Task: estimate the rVV10 result for C7H7IN2S [P-1] (at 2 GPa).
Answer: electron effective mass m* 2.48 m0

Task: estimate the OFR2 result for cubic VCu3 [Fm-3m].
Answer: cell volume per atom 11.8 A^3/atom

Task: estimate the revTPSS result for MoWAl6 [C2/m].
Answer: magnetic moment per atom 0.01 Bohr magnetons per atom

Task: estimate the Stillinger-Weber (force field) result for CdTe [P6422].
Answer: cell volume per atom 32.1 A^3/atom
In experiments on CdTe (F-43m), the volume is 34.01 Å³/atom (diffraction).

Q: What does PET-OMat-S (machine-learned potential) give for orthorhombic Sr4Rh3P [Pmm2]?
A: The Hill-averaged shear modulus GH is 17.48 GPa, the Young's modulus E in the Hill approximation is 46.17 GPa, the Hill-averaged Poisson ratio is 0.321, the polycrystalline longitudinal sound velocity is 3.558 km/s, the transverse elastic wave velocity in the polycrystal is 1.827 km/s and the Debye temperature from elastic constants is 202.2 K.

Q: What does LAK give for cubic LaFeO3 [Pm-3m] (remark: doubtful: it includes the strain energy of another functional's geometry)?
A: The formation energy from the elements is -2.78 eV atom⁻¹.
In the lab, LaFeO3 (Pnma) shows a formation enthalpy of -1374 kJ/mol (298 K).

Q: What does DFT-LDA give for a two-dimensional crystal of TaSSe (keeping the MoSSe lattice) (remark: doubtful)?
A: The WF is 5.79 eV.

Q: What does PET-OMat-S (machine-learned potential) give for monoclinic In4Sb3PS4 [Cm] (remark: doubtful: it relaxed to a cell whose proportions differ from the given one's by over 8%)?
A: The formation energy from the elements is -0.31 eV atom⁻¹.

Q: What does HSE06+D3 give for monoclinic ZrPt2Se6 [C2/m] (biaxial ε∥ = -2.4%, (001) plane)?
A: The calculated direct gap Eg,dir is 1.179 eV and the directional harmonic mean hole mass ⟨1/mh*⟩⁻¹ is 0.447 m0.

Q: What does GGA-PBEsol give for orthorhombic CaZnO2 [Pmmn] ((001) biaxial strain, ε∥ = +2.4%, ε⊥ = 0)?
A: The electron effective mass m* is 0.29 m0.

Q: What does r2SCAN meta-GGA give for tetragonal Al3B2P5 [I-4m2] (keeping the Al3B2As5 lattice)?
A: The calculated direct gap Eg,dir is 1.159 eV.

Q: What does HSE06 hybrid DFT give for tetragonal Bi2S2Te [I4/mmm]?
A: The calculated E_gap is 0.00 eV.

Task: estimate the MS-B86bl result for cubic Ba2CoPO6 [Fm-3m] (keeping the Sr2CoPO6 lattice).
Answer: magnetic moment per atom 0.40 Bohr magnetons per atom

Q: What does GGA-PBEsol give for stannite Cu2HgSiTe4 [I-42m] (under an applied pressure of 4 GPa)?
A: The cell volume per atom is 25.8 A^3/atom.

Q: What does TASK give for monoclinic Sb4S2TeSeCl4 [Cm]?
A: The electron effective mass m* is 0.57 m0.

Task: estimate the r2SCAN+SOC result for tetragonal PtAgCu6 [P4/mmm].
Answer: cell volume per atom 12.7 A^3/atom

Q: What does r2SCAN meta-GGA give for orthorhombic Lu2Co3NiSi4 [C222]?
A: The density of electronic states g(E) within roughly 0.4 eV on either side of the Fermi level is 0.565 states/eV per atom.

Q: What does HSE06 hybrid DFT give for monoclinic Te2SeSO8 [Cm]?
A: The a-axis length is 13.15 Å, the b-axis lattice constant is 6.638 Å, the c-axis lattice parameter is 4.517 Å, the volumetric mass density is 4.383 g/cc, the average nearest-neighbor distance is 1.703 Å and the ∠(a, c) of the conventional cell is 108.2 degrees.

Task: estimate the HSE06+D3(BJ) result for monoclinic C8H8N2O2 [C2/c] (under an applied pressure of 4.5 GPa).
Answer: electron effective mass m* 1.37 m0

Task: estimate the r2SCAN meta-GGA result for Cu5AuAg2In6Sn2 [Fmm2] (+2.4% biaxial strain in the (010) plane).
Answer: density of electronic states g(E) within roughly 0.4 eV on either side of the Fermi level 0.300 states/eV per atom and mean biaxial stress (tension positive) 2.114 GPa

Task: estimate the GGA-PBEsol result for CaMgOS [P63mc].
Answer: formation energy from the elements -2.29 eV atom⁻¹

Q: What does GGA-PBEsol give for cubic Cd3SbBr3 [Pm-3m] (biaxial ε∥ = -1.2%, (111) plane)?
A: The R(589 nm) is 29.47 %, the refractive index at 589 nm is 2.878, the extinction coefficient at 589 nm is 1.133, the refractive index at 193 nm is 1.429 and the extinction coefficient at 193 nm is 1.233.

Task: estimate the HSE06 hybrid DFT result for monoclinic SrPdIn3Ga [Cm].
Answer: cell volume per atom 23.6 A^3/atom

Task: estimate the rVV10 result for monoclinic SiH3F [P21/c] (under +2.25% shear between [001] and [010]).
Answer: electron effective mass m* 0.81 m0